Simulation summary

In3Al2As4Sb (Imm2), (010) surface, 4.3 Å film by HSE06 → nearest-neighbor distance averaged over all atoms 2.520 Å, z_max − z_min of the slab's atomic positions 4.026 Å, shortest interatomic distance d_min 2.392 Å
paramelaconite (Cu4O3) by MS0 → DOS within ~0.4 eV of EF 0.069 states/eV per atom, degree of spin polarisation around EF -31.89 %, largest atomic spin magnetic moment 0.664 μ_B [experiment: ordered moment 0.46 μB (for Cu, on Cu²⁺, the only magnetic site, by neutron diffraction, on a natural single crystal)]
Ni5As (C2/m), Sb substituting for As, 1 in 6 by PBEsol → DOS within ~0.4 eV of EF 1.310 states/eV per atom
ZrBrCl (R3m, no. 160), 2D slab, layer count 1 by r2SCAN → hole effective mass (harmonic mean over directions) 0.451 m₀
MoNbBa2O6 (Fm-3m, no. 225), Cr_Mo defect, 1 out of 4 by PBEsol → DOS within ~0.4 eV of EF 0.321 states/eV per atom, degree of spin polarisation around EF 23.88 %, total magnetization of the cell 6.375 μ_B, largest atomic spin magnetic moment 2.281 μ_B
AgYSrSTe2 (Cmcm, no. 63), (010) face, thickness t = 21.4 Å by PBEsol → conduction band minimum below the vacuum level 2.53 eV
D019 Fe3Ge (P63/mmc), Ni substituting for Fe, 5.56% Ni by HSE06 → DOS within ~0.4 eV of EF 0.324 states/eV per atom, degree of spin polarisation around EF -25.13 %, total magnetization of the cell 49.72 μ_B, largest atomic spin magnetic moment 3.102 μ_B
Pd2Nb3 (I4/mmm, no. 139) by SevenNet-l3i5 (machine-learned potential) → Hill-averaged shear modulus GH 22.30 GPa, isotropic Young's modulus in the Voigt–Reuss–Hill (VRH) scheme 64.36 GPa, elastic stiffness constant C11 226.2 GPa, elastic stiffness constant C12 149.1 GPa, elastic stiffness constant C13 175.9 GPa, elastic stiffness constant C33 259.4 GPa
KAgHfF6 (P312), neutral He interstitial, 27-atom cell, from the pure elements by r2SCAN → formation energy 0.05 eV
Ga5PtSc3 (P-62m, no. 189), (10-10) face, thickness t = 22.9 Å by r2SCAN → DOS within ~0.2 eV of EF 0.337 states/eV per atom
PdAg5Sn2 (P3m1), (11-20) surface, 4.6 Å film by LDA (remark: doubtful: it includes the strain energy of another functional's geometry) → surface energy γ 1.07 J m⁻²
ordered Mg0.5Zn0.5Se (Pmn2_1, no. 31), (100) face, thickness t = 6.1 Å by HLE17 → ionization potential (IP) 7.20 eV
Mg3Y3Zn2Al, (10-10) film, about 13 Å thick (on the ordered crystal's own axes) by optB88-vdW → DOS within ~0.2 eV of EF 0.848 states/eV per atom
Co3Ru2, film, in (100) orientation,, ~11 Å thick ({211} of the parent cubic lattice), outermost Ru replaced by Cu by HSE06 → DOS within ~0.2 eV of EF 0.388 states/eV per atom, degree of spin polarisation around EF -32.48 %, largest atomic spin magnetic moment 2.285 μ_B
SnNb (Cmcm, no. 63), (001) face, thickness t = 17.7 Å by r2SCAN → work function Φ 3.78 eV
CrSi2 (Fddd), (001) surface, 10.5 Å film by r2SCAN → surface energy γ 1.58 J m⁻²
BiZr6Sb (Pm-3, no. 200), Al_Sb defect, 1 out of 8 by r2SCAN → DOS within ~0.4 eV of EF 1.241 states/eV per atom
In2Au2Sn (P21/m) by PBEsol → ΔEf -0.20 eV per atom
CdBa2B2O6, film, in (100) orientation,, ~8 Å thick by HSE06 → ionization potential (IP) 5.16 eV
ScRbSe2O6 (P6_3mc, no. 186), neutral V_O defect (3-fold site), 40-atom host supercell by HSE06 → largest displacement of a host atom 0.290 Å
AlCu2Pd (F-43m, no. 216) by vdW-DF-cx (remark: doubtful: it includes the strain energy of another functional's geometry) → ΔEf -0.36 eV per atom
ordered Sn0.375Ge0.625 (Cm, no. 8), neutral V_Ge defect (site 2 of 5), 32-atom host supercell by PBEsol → DOS within ~0.4 eV of EF 0.221 states/eV per atom
Co2La5Te (Fmmm, no. 69), Se_Te defect, 1 out of 4 by PBEsol → length of lattice vector a 11.11 Å, b-axis lattice constant 11.14 Å, c 13.35 Å, avg. dopant–NN distance (10 neighbors) 3.298 Å, change in cell volume per atom -1.526 %
MoTaS3Te (Pm, no. 6), neutral V_Ta defect (4-fold site), 24-atom host supercell by r²SCAN+rVV10 → DOS within ~0.4 eV of EF 0.227 states/eV per atom